## Mg2Rh4GaSi (P4/mmm)
MACE-MPA-0 (machine-learned potential) results
B$_0$: 169 GPa

## rhombohedral Mg$_3$S$_2$Se (R3m, #160)
mBJ results
computed VBM–CBM gap: 4.27 eV

## trigonal SnCd$_5$S$_4$Te$_2$ (P3m1, #156), in the unit cell of Cd$_5$ZnS$_4$Te$_2$
r2SCAN results
softest optical mode frequency at q = 0 (negative if unstable): -38.51 cm-1

## hexagonal RhScGe (P$\bar{6}$2m, #189), in the unit cell of ScCuGe
TASK results
D(E) averaged from about 0.2 eV below to about 0.2 eV above E$_F$: 0.328 states/eV per atom

## trigonal Al$_3$RhPd$_2$ (P$\bar{3}$m1, #164)
r2SCAN results
E$_f$: -0.96 eV/atom

## defect chalcopyrite Ga$_2$MnSe$_4$, -2.4% biaxial strain parallel to (001)
PET-OMat-S (machine-learned potential) results
V/N: 25.2 A^3/atom
experimental value: unstrained Ga2MnSe4 (I-4): volume = 24.76 Å³/atom (diffraction)

## tetragonal NdOF (P4/nmm, #129)
PBEsol results
V/N: 12.7 A^3/atom
experimental value: NdOF (R-3m): volume = 14.74 Å³/atom (diffraction)

## HfPtPdAu (I-4m2)
PBEsol results
Debye characteristic temperature from elastic data: 295.7 K

## KSrSb (F-43m)
r2SCAN results
mass per unit volume: 3.209 g/cm^3
average nearest-neighbor distance ⟨d$_{NN}$⟩: 3.469 Å
lattice parameter a: 8.012 Å
average distance from the Sb site to its 8 nearest neighbors: 3.469 Å

## SrSnO3 (R-3c)
HSE06 results
V/N: 13.3 A^3/atom
experimental value: SrSnO3 (Pnma): volume = 13.13 Å³/atom (diffraction)

## cubic InPt$_3$C (Pm$\bar{3}$m, #221)
WC results
D(E) averaged from about 0.2 eV below to about 0.2 eV above E$_F$: 0.465 states/eV per atom

## rhombohedral Al$_3$CoTi$_2$ (R$\bar{3}$m, #166)
EAM (force field) results
remark: doubtful: it relaxed to a cell whose proportions differ from the given one's by over 8%
V/N: 16.0 A^3/atom

## tetragonal Al$_3$AgRu$_4$Ti$_2$ (P4mm, #99)
PET-OMat-S (machine-learned potential) results
V/N: 14.6 A^3/atom

## Mg2Hf3GeO10 (Cm)
PBEsol results
orientationally averaged electronic relative permittivity ε$_r$,∞: 3.880
n$_{avg}$ (long-wavelength limit, mean over directions): 1.970

## tetragonal Rb$_2$TeBr$_6$ (I4/m, #87)
PBEsol results
remark: without LO-TO splitting
ω$_{max}$(Γ): 194 cm-1

## tetragonal Zn$_2$Hg$_2$Se$_3$Te (P$\bar{4}$m2, #115)
LDA results
softest optical mode frequency at q = 0 (negative if unstable): 14.95 cm-1